- tungsten(IV) sulfide, atomically thin sheet, +6% uniaxial strain along the shortest lattice vector, other dimensions fixed: DFT-LDA density of states within about 0.2 eV of the Fermi energy 0.377 states/eV per atom
- α-caesium tin iodide, ε_[001] = -1.6%, uniaxial: DFT (PBE) atomic volume 50 Å³/atom [experimental value: unstrained CsSnI3 (Pnma): volume = 43.59 Å³/atom (300 K, diffraction)]